First-principles data

At the HSEsol level, CaMg8Be7Te16 (space group I-4) shows a calculated band-gap energy of 2.83 eV.

At the HSE06 level, Ag1 Ga1 S3 Zn1 (space group I-42d) shows a calculated band-gap energy of 2.43 eV.

According to r²SCAN, Cu1 Se3 Th1 Tl1 (space group Cmcm) has a calculated band-gap energy of 2.02 eV.

According to DD-r2SCANH with spin-orbit coupling, Sr5Ta4O15 (space group P-3m1) has a calculated band-gap energy of 5.31 eV. In the lab, it shows a band gap of 4.75 eV (powder).

At the HSE06 level, As2 O7 Sr2 (space group P-1) shows a calculated band-gap energy of 5.40 eV.

At the an optimally tuned hybrid with spin-orbit coupling level, kesterite Cu₂MgSnSe₄ shows a calculated band-gap energy of 0.94 eV.

According to HSE06, O12 Sb4 Ti3 (space group Ccc2) has a calculated band-gap energy of 3.64 eV.

At the r2SCANh level, Bi2 O2 Te1 (space group I4/mmm) shows a calculated band-gap energy of 0.51 eV.

According to HSE06, Ca1 Cu1 Y1 (space group Cmcm) has a calculated band-gap energy of 0.00 eV.

According to HSE06, Mg(BF4)F (space group C2/c) has a calculated band-gap energy of 9.95 eV.

At the evGW0 level, Ge1 Hf1 O4 (space group I4₁/a) shows a calculated band-gap energy of 7.16 eV.

At the r2SCAN+D4 level, C32 F48 Pt3 S16 V1 (space group P-1) shows a calculated band-gap energy of 0.45 eV.